ordered In₀.₂₅Ga₀.₅Al₀.₂₅As (Pmm2, #25), -1.6% biaxial strain parallel to (001) by hybrid DFT (HSE06) => cell volume per atom 24 Å³ per atom
HfSiC₂ (Pmc2₁, #26), -2.4% biaxial strain parallel to (001) by hybrid DFT (HSE06) => cell volume per atom 12 Å³ per atom
LiTa₂ (P2₁/m, #11), under an applied pressure of 15 GPa by DFT (r2SCAN) => lowest zone-centre optic mode frequency (negative when imaginary) 66.06 cm-1
Cr₅W (Cmmm, #65) by TM (remark: doubtful: the run may have ended in a false, metastable or unconverged electronic or spin state) => electronic DOS in a window of about ±0.4 eV centered on the Fermi energy 0.834 states/eV per atom, highest spin moment of any atom 0.000 Bohr magnetons
ordered In₀.₈Al₀.₂P (Imm2, #44) by mBEEF (remark: doubtful: the cell isn't fully relaxed) => theoretical E_g 1.6 eV [experiment: In0.8Al0.2P (P63mc): band gap 1.8 eV (nanostructure, 300 K, broad cathodoluminescence peak assigned to the shell)]
L10 CuAu, uniaxially strained by -2.4% along [001], zero transverse strain by WC => electronic DOS in a window of about ±0.2 eV centered on the Fermi energy 0.298 states/eV per atom
SnAgCa₂ (P4/mmm, #123) by r2SCAN+SOC => electronic DOS in a window of about ±0.2 eV centered on the Fermi energy 0.413 states/eV per atom
InLiO₂ (P3m1, #156), lattice parameters set to LiTlO₂ values by WC => theoretical lowest direct bandgap 2.093 eV